Calculated properties

Nb6MnRh [I4/mmm] / r2SCAN / magnetic moment per atom: 0.00 μB/atom
Co2CeGeN [#63] / r2SCAN / magnetic moment per atom: 0.00 μB/atom
GaCu2Ti3 [#123] / r2SCAN / magnetic moment per atom: 0.00 μB/atom
RuNiTlCl6 [#149] / r2SCAN+U+rVV10 / magnetic moment per atom: 0.00 μB/atom
TiCoNiGa [F-43m] / r2SCAN / magnetic moment per atom: 0.50 μB/atom
Os2Ce2Si2C [#12] / r2SCAN / magnetic moment per atom: 0.30 μB/atom
MnRh3Ga4 [P4/mmm] / r2SCAN / magnetic moment per atom: 0.34 μB/atom
Zn4La5Ca [#123] / r2SCAN / magnetic moment per atom: 0.01 μB/atom
InMn2Ti3 [#123] / r2SCAN / magnetic moment per atom: 0.00 μB/atom
ScY5 [#38] / r2SCAN / magnetic moment per atom: 0.68 μB/atom
Mn2TlCs2Cl7 [#139] / r2SCAN+U+rVV10 / magnetic moment per atom: 0.00 μB/atom
Ga4Eu [#139] / r2SCAN / magnetic moment per atom: 1.39 μB/atom; vs measured: saturation moment per atom = 1.38 μB (single crystal, in a saturating field, saturation magnetization)